TiNb2Cd [F-43m] | r2SCAN+rVV10 | volume: 18.0 Å³ per atom
Cu4PS [P4/mmm] | r2SCAN | volume: 13.9 Å³ per atom
PbTe [P63/mmc] | r2SCAN+rVV10 | volume: 34.6 Å³ per atom; vs expt.: PbTe (Fm-3m): volume 33.90 Å³/atom (diffraction)
Cs₂Ag₂Cd [R-3m, no. 166] | r2SCAN | volume: 48.0 Å³ per atom
LiBaP [P6₃/mmc, no. 194] | r2SCAN | volume: 25.7 Å³ per atom
CsNbWN₄ [P6₃, no. 173] | r2SCAN | volume: 21.5 Å³ per atom
Cs₄Te₂Cl₃ [P4/mmm, no. 123] | r2SCAN+rVV10 | volume: 37.7 Å³ per atom
Zn₂SeCl₂ [P-4m2, no. 115] | r2SCAN+rVV10 | volume: 23.1 Å³ per atom
K₂NiP [P-6m2, no. 187] | r2SCAN | volume: 28.2 Å³ per atom
Li3Al2 [R-3m] | r2SCAN | volume: 16.2 Å³ per atom
Sc₂Zr₂N₂S₃ [R-3m, no. 166] | r2SCAN | volume: 16.1 Å³ per atom
KSr₃BiO₆ [C2, no. 5] | r2SCAN | volume: 17.9 Å³ per atom